Q: What does MACE-MPA-0 (machine-learned potential) give for Co2NiSi6 in P-3m1 (+1.2% uniaxial strain along [0001])?
A: The strain-induced change in total energy is 1.499 meV per atom and the uniaxial stress (tension positive) is 2.950 GPa.

Q: What does DFT-PBEsol give for argutite (GeO2) (+1% equibiaxial strain in (001))?
A: The strain component in the direction normal to (001) is -0.599 %.

Q: What does DFT-PBE give for rhombohedral SnZrPb2O6 in #160 (-2.25% uniaxial deformation along [0001])?
A: The mean transverse normal strain is 0.527 %.

Task: estimate the HSE06@PBE result for cubic AlSr2SbO6 in #225 (+0.75% uniaxial deformation along [110]).
Answer: calculated lowest direct bandgap 3.581 eV

Q: What does DFT (r2SCAN) give for orthorhombic Ga2ZrSc in #47?
A: The N(E) within ~0.2 eV of EF is 0.738 states/eV per atom and the mean Fermi velocity ⟨vF⟩ is 3.731 10⁵ m/s.

Task: estimate the PET-MAD-S 1.6 (machine-learned potential) result for trigonal Zn2SSe in #156 (-1.5% equibiaxial strain in (0001)).
Answer: strain-induced change in total energy 4.114 meV per atom and average of the two in-plane principal stresses (tension taken as positive) -2.113 GPa

Q: What does MACE-MPA-0 (machine-learned potential) give for LaFePS in P4/nmm?
A: The bulk modulus K is 114 GPa.

Task: estimate the DFT (LDA) result for spinel Y2CdS4 in Fd-3m (+0.5% biaxial strain in the (001) plane) (remark: doubtful: the differences between the cells may be largely numerical noise or rounding).
Answer: CBM effective mass 0.20 m₀

Task: estimate the GLLB-SC result for orthorhombic B3NP2 in #44 (+2% equibiaxial strain in (100)).
Answer: calculated lowest direct bandgap 1.259 eV

Q: What does MACE-MPA-0 (machine-learned potential) give for tetragonal PbTiBa2O6 in #123?
A: The Voigt–Reuss–Hill shear modulus is 69.29 GPa, the modulus of elasticity (Hill average) is 174.9 GPa, the elastic stiffness c11 is 216.7 GPa, the elastic stiffness c12 is 74.14 GPa, the elastic stiffness c13 is 74.30 GPa and the elastic stiffness c33 is 223.2 GPa.

Task: estimate the MACE-MPA-0 (machine-learned potential) result for Sr2TiNbO6 in P4/mmm (remark: without LO-TO splitting).
Answer: highest phonon wavenumber at q = 0 (without LO–TO splitting) 643 cm⁻¹

Task: estimate the rVV10 result for a 2D sheet of Ga2AlIn3Se6 (in-plane strain: +1.2%, biaxial) (remark: doubtful).
Answer: EA 4.92 eV

Task: estimate the DFT (r2SCAN) result for cubic PtScSb in #216 (lattice fixed to that of ScNiSb).
Answer: elastic stiffness c44 87.81 GPa, Voigt-Reuss-Hill Poisson ratio ν_VRH 0.341, longitudinal sound speed in the polycrystalline material 5.507 km s⁻¹, vt (polycrystal) 2.705 km s⁻¹ and θD from elastic constants 340.2 K

Q: What does DFT (r2SCAN) give for tetragonal CuZrSiAs in #129 (-2% equibiaxial strain in (001))?
A: The strain component in the direction normal to (001) is 1.908 %.

Task: estimate the WC result for tetragonal SnSeN2S in #119 (under uniaxial strain of +2% in the [110] direction, other dimensions fixed).
Answer: calculated electronic band gap 0.00 eV

Task: estimate the r²SCAN+D3(BJ) result for monoclinic Mo4S4SeTe3 in #6 (+1% equibiaxial strain in (001)).
Answer: maximum first-shell bond length around selenium 2.552 Å and strain component in the direction normal to (001) -0.478 %

Q: What does DFT-PBEsol give for In5Ga3Te8 in C2 (remark: doubtful: the gap is so narrow that the bands may be crossed or inverted)?
A: The calculated lowest direct bandgap is 0.365 eV.

Task: estimate the DFT (LDA) result for rutile VO2 (-1% uniaxial deformation along [100]).
Answer: N(E) within ~0.2 eV of EF 0.665 states/eV per atom, spin polarization near the Fermi level 44.86 % and highest spin magnetic moment among all atomic sites 0.842 Bohr magnetons

Task: estimate the DFT-PBEsol result for orthorhombic CuAsF4 in #65 (external pressure of 8 GPa) (remark: doubtful).
Answer: N(E) within ~0.2 eV of EF 0.486 states/eV per atom and spin polarization near the Fermi level -56.82 %

Q: What does DFT-PBE give for orthorhombic TaBiO4 in #36 (+1.5% uniaxial deformation along [100])?
A: The CBM effective mass is 0.84 m₀.

Q: What does DFT-PBEsol give for orthorhombic SnSi3Ge4 in #38 (+2.4% uniaxial deformation along [010])?
A: The maximum first-shell bond length around germanium is 2.599 Å and the mean transverse normal strain is -0.541 %.

Task: estimate the DFT-PBEsol result for monoclinic AlGaN2 in #6 (-1.2% equibiaxial strain in (010)).
Answer: unit-cell edge length a 7.366 Å, b 3.173 Å, length of lattice vector c 7.368 Å, density 4.822 g/cm^3, mean nearest-neighbor separation 1.898 Å and distance from gallium to the closest atom in its first coordination shell 1.924 Å

Q: What does DFT-PBEsol give for trigonal AlScN2 in #164 (+0.75% equibiaxial strain in (0001))?
A: The strain-induced change in total energy is 1.798 meV per atom and the average of the two in-plane principal stresses (tension taken as positive) is 4.116 GPa.

Task: estimate the DFT (LDA) result for tetragonal Pd2AgCo2Si5 in #99.
Answer: N(E) within ~0.2 eV of EF 0.505 states/eV per atom

Task: estimate the DFT-PBE result for tetragonal MnTiSr2O6 in #123 (P4/mmm chemical order, 33% hetero-pairs).
Answer: total magnetic moment per atom 0.30 μ_B/atom

Task: estimate the PET-OMat-S (machine-learned potential) result for trigonal Mn2Fe in #164 (remark: without LO-TO splitting).
Answer: highest phonon wavenumber at q = 0 (without LO–TO splitting) 222 cm⁻¹

Q: What does DFT-PBE give for orthorhombic Al4MnHo in #63 (remark: 4f levels left out)?
A: The calculated k-mesh bandgap (can be wider than the actual bandgap, values under 0.1 eV given as 0) is 0.00 eV.

Task: estimate the PET-OMat-S (machine-learned potential) result for cubic Al3Mn in #221.
Answer: bulk modulus K 106 GPa

Task: estimate the DFT-PBEsol result for hcp Ni.
Answer: volume 10.4 Å³ per atom
Experimentally, Ni (Fm-3m) has a volume of 10.94 Å³/atom (293 K, diffraction).

Task: estimate the DFT (r2SCAN) result for monoclinic SnCuAg2 in #11 (+3% equibiaxial strain in (001)).
Answer: N(E) within ~0.2 eV of EF 0.248 states/eV per atom and average of the two in-plane principal stresses (tension taken as positive) 2.211 GPa

Q: What does DFT-PBE give for monoclinic Cu3BrI2 in #8 (Cm configuration)?
A: The density is 5.458 g/cm^3, the mean nearest-neighbor separation is 2.557 Å, the unit-cell edge length a is 7.315 Å, the b is 12.67 Å, the length of lattice vector c is 7.301 Å and the conventional unit-cell parameter β is 109.5 °.

Q: What does PET-MAD-S 1.6 (machine-learned potential) give for orthorhombic HgCd2MgTe4 in #38?
A: The lowest zone-center optical phonon frequency (negative if imaginary) is 13.34 cm⁻¹.